Within PET-OMat-S+D3(BJ) (machine-learned potential), ZrHf₂S₂Se₄ [P3m1] is found to have a Voigt–Reuss–Hill shear modulus of 28.46 GPa, an aggregate Young's modulus Y (VRH) of 69.43 GPa, an elastic constant C11 of 124.9 GPa, an elastic constant C12 of 28.78 GPa, an elastic constant C13 of 12.89 GPa and an elastic constant C33 of 51.51 GPa. PdNb₂S₄Se₂ [C2/m] (-1% uniaxial strain along [010]) was studied in OFR2, where its N(E) within ~0.2 eV of EF equals 0.166 states/eV per atom. Within HSE, Ba₂LaNbO₆ [I4/m] is found to have a theoretical minimum direct band gap of 4.718 eV. CaLaCd2 [Fm-3m] was studied in GGA-PBEsol, where its volume per atom equals 27.9 Å³ per atom. Experiment gives unstrained SrNbNO2 (alloy, I4/mcm) a band gap of 1.9 eV (optical absorption edge). SrNbNO2 [P4mm] (+1.5% shear strain between [100] and [001]) was studied in GW (G0W0@PBE), where its theoretical minimum direct band gap equals 3.261 eV. Within MACE-MPA-0 (machine-learned potential), CsPbSbBr₆ [P312] is found to have a volume per atom of 47.1 Å³ per atom. Within HSE, AgSn₂Sb [R3m] is found to have an E_form of 0.16 eV/atom. Within r²SCAN, MoNi2 [P6/mmm] is found to have a unit-cell edge length a of 4.069 Å, a unit cell dimension c of 2.513 Å, a ρ_calc of 9.832 g cm⁻³ and a mean NN distance of 2.404 Å.